{"compound": "InGa2AlP4", "space_group": "Amm2", "method": "HSE06", "calculated widest band gap in the vicinity of the Fermi level [eV]": 2.140, "calculated energy gap between occupied and unoccupied states [eV]": 2.140}
{"compound": "KAuSe2", "space_group": "P4/mbm", "system": "neutral Se vacancy, 32-atom cell", "method": "PBE0-1/3", "calculated widest band gap in the vicinity of the Fermi level [eV]": 1.462, "calculated energy gap between occupied and unoccupied states [eV]": 1.462}
{"compound": "monoclinic Al₃PAs₂", "space_group": "Pm", "system": "Sb_{P} (site 1 of 2), 1 out of 8", "method": "HSE06", "calculated widest band gap in the vicinity of the Fermi level [eV]": 1.988, "calculated energy gap between occupied and unoccupied states [eV]": 1.988}
{"compound": "rhombohedral BaNi₂As₂O₈", "space_group": "R3̄", "experiment": "ordered moment 2 μB (for Ni, 4.2 K, neutron diffraction)", "method": "HSE06", "calculated widest band gap in the vicinity of the Fermi level [eV]": 4.583, "calculated energy gap between occupied and unoccupied states [eV]": 4.583, "largest on-site spin moment [Bohr magnetons]": 1.749}